[PBEsol] tetragonal Al1 Ga1 Sb2 in P-4m2, no. 115, under 4 GPa pressure (remark: without LO-TO splitting): highest phonon wavenumber at q = 0 (without LO–TO splitting) = 349 1/cm
[PBEsol] gamma-TiAl in P4/mmm, no. 123, under 10 GPa pressure (remark: without LO-TO splitting): highest phonon wavenumber at q = 0 (without LO–TO splitting) = 354 1/cm
[PET-MAD-S 1.6 (machine-learned potential)] CaScSiH in P-6m2 (remark: without LO-TO splitting): highest phonon wavenumber at q = 0 (without LO–TO splitting) = 998 1/cm
[EAM (force field)] L11 PtAg (remark: without LO-TO splitting): highest phonon wavenumber at q = 0 (without LO–TO splitting) = 186 1/cm
[PBEsol] zinc-blende CdTe in F-43m, at 4.5 GPa (remark: without LO-TO splitting): highest phonon wavenumber at q = 0 (without LO–TO splitting) = 166 1/cm [measured: CdTe (F-43m) at ambient pressure: highest zone-centre phonon 141 cm⁻¹ (Raman scattering)]
[PBEsol] cubic Mg1 Ni3 Si1 in Pm-3m, no. 221 (remark: without LO-TO splitting): highest phonon wavenumber at q = 0 (without LO–TO splitting) = 551 1/cm
[PBEsol] trigonal N1 Ti1 W1 in P3m1, no. 156 (remark: without LO-TO splitting): highest phonon wavenumber at q = 0 (without LO–TO splitting) = 613 1/cm
[optB88-vdW] B2NP in P-4m2 (remark: without LO-TO splitting): highest phonon wavenumber at q = 0 (without LO–TO splitting) = 908 1/cm
[PBEsol] half-Heusler LiInGe (remark: without LO-TO splitting): highest phonon wavenumber at q = 0 (without LO–TO splitting) = 258 1/cm
[LDA] Janus SnSSe in P3m1, no. 156, +3% (0001) biaxial strain (remark: without LO-TO splitting): highest phonon wavenumber at q = 0 (without LO–TO splitting) = 282 1/cm
[PBEsol] RuRhNiAl3 in P4mm (remark: without LO-TO splitting): highest phonon wavenumber at q = 0 (without LO–TO splitting) = 397 1/cm
[r2SCAN] rock-salt HfC in Fm-3m, at 4 GPa (remark: without LO-TO splitting): highest phonon wavenumber at q = 0 (without LO–TO splitting) = 435 1/cm
[PBEsol] trigonal Ga2 Ni1 in P-3m1, no. 164 (remark: without LO-TO splitting): highest phonon wavenumber at q = 0 (without LO–TO splitting) = 246 1/cm
[PBEsol] Ru2PtNi in P-6m2 (remark: without LO-TO splitting): highest phonon wavenumber at q = 0 (without LO–TO splitting) = 268 1/cm
[LDA] B1 SrSe (remark: without LO-TO splitting): highest phonon wavenumber at q = 0 (without LO–TO splitting) = 144 1/cm [measured: zone-centre TO phonon 141 cm⁻¹]
[r2SCAN] CsCl-type RuAl, under 5 GPa pressure (remark: without LO-TO splitting): highest phonon wavenumber at q = 0 (without LO–TO splitting) = 337 1/cm
[PBEsol] LuBi2O4Br in P4/mmm (remark: without LO-TO splitting): highest phonon wavenumber at q = 0 (without LO–TO splitting) = 537 1/cm
[PBEsol] Ca3PCl3 in Pm-3m (remark: without LO-TO splitting): highest phonon wavenumber at q = 0 (without LO–TO splitting) = 277 1/cm
[PBEsol] Al1 Sb1, under 6 GPa pressure (remark: without LO-TO splitting): highest phonon wavenumber at q = 0 (without LO–TO splitting) = 346 1/cm [measured: Al1 Sb1 (F-43m) at ambient pressure: highest zone-centre phonon 319 cm⁻¹ (infrared reststrahlen reflectivity)]
[PBEsol] hexagonal C1 Mo1 Si1 Ti1 in P6₃mc, no. 186 (remark: without LO-TO splitting): highest phonon wavenumber at q = 0 (without LO–TO splitting) = 657 1/cm
[SevenNet-l3i5 (machine-learned potential)] hexagonal C1 Mo2 Si1 in P-6m2, no. 187 (remark: without LO-TO splitting): highest phonon wavenumber at q = 0 (without LO–TO splitting) = 463 1/cm
[PBEsol] α-CaF₂ (remark: without LO-TO splitting): highest phonon wavenumber at q = 0 (without LO–TO splitting) = 320 1/cm [measured: highest zone-centre phonon 323 cm⁻¹ (fluorite, single crystal, 300 K, Raman spectroscopy)]
[PET-OMAD-S (machine-learned potential)] trigonal Cd3 Pd2 in P-3m1, no. 164 (remark: without LO-TO splitting): highest phonon wavenumber at q = 0 (without LO–TO splitting) = 187 1/cm
[PBEsol] hexagonal C2 W1 Zr1 in P-6m2, no. 187 (remark: without LO-TO splitting): highest phonon wavenumber at q = 0 (without LO–TO splitting) = 746 1/cm
[PET-OMAD-S (machine-learned potential)] hexagonal B2 Mg1 in P6/mmm, no. 191, fixed LuB₂ cell (remark: without LO-TO splitting): highest phonon wavenumber at q = 0 (without LO–TO splitting) = 663 1/cm
[MEAM (force field)] B1 NbC, +2.4% strain along [110], no Poisson relaxation (remark: without LO-TO splitting): highest phonon wavenumber at q = 0 (without LO–TO splitting) = 538 1/cm [measured: unstrained NbC (Fm-3m): zone-centre TO phonon 17 THz (zone-centre optical mode, TO and LO not distinguished)]
[PET-OMat-S (machine-learned potential)] HfRuPtSi2 in I-4m2 (remark: without LO-TO splitting): highest phonon wavenumber at q = 0 (without LO–TO splitting) = 558 1/cm
[r2SCAN] Cr3Si-type V₃Co, fixed V₃Ir cell (remark: without LO-TO splitting): highest phonon wavenumber at q = 0 (without LO–TO splitting) = 323 1/cm
[r2SCAN] orthorhombic Pt1 Ru1 W2 in Pmm2, no. 25 (remark: without LO-TO splitting): highest phonon wavenumber at q = 0 (without LO–TO splitting) = 198 1/cm
[PBEsol] antifluorite Mg₂Sn in Fm-3m, no. 225, under 1 GPa pressure (remark: without LO-TO splitting): highest phonon wavenumber at q = 0 (without LO–TO splitting) = 224 1/cm [measured: Mg2Sn (antifluorite, Fm-3m) at ambient pressure: highest zone-centre phonon 221 cm⁻¹ (ceramic, 300 K, Raman spectroscopy)]
[PBEsol] rhombohedral In1 N2 Sc1 in R3m, no. 160 (remark: without LO-TO splitting): highest phonon wavenumber at q = 0 (without LO–TO splitting) = 587 1/cm
[MEAM (force field)] PtCu3 in Pm-3m, -0.75% biaxial strain in the (111) plane (remark: without LO-TO splitting): highest phonon wavenumber at q = 0 (without LO–TO splitting) = 207 1/cm